Computed values

In the lab, NaCrSe2 (R-3m) shows a saturation moment per atom of 0.75 μB (single crystal, in a saturating field, 2 K, SQUID magnetometry). At the DFT (r2SCAN) level, sodium chromium selenide (NaCrSe2) (Fd-3m) shows a net moment of 0.8 μB per atom.
At the r²SCAN+rVV10 level, nickel niobium selenide (NiNbSe3) (P21/m) shows a net moment of 0.0 μB per atom.
At the DFT-PBE level, Ba2SiOS3 (P21/m) shows a net moment of 0.0 μB per atom.
At the r²SCAN+rVV10 level, Th2FeP2 (P63/mmc) (remark: the magnetic order is undecided) shows a net moment of 0.3 μB per atom.
At the DFT (r2SCAN) level, magnesium niobium nitride (MgNb2N4) (P41212) shows a net moment of 0.0 μB per atom.
At the DFT (r2SCAN) level, Ag4MoO5 (I-4) shows a net moment of 0.0 μB per atom.
According to DFT (r2SCAN), cesium iron sulfide (CsFeS2) (Immm) has a net moment of 0.0 μB per atom.
At the DFT-PBE level, BeB5P3 (P-43m) shows a net moment of 0.0 μB per atom.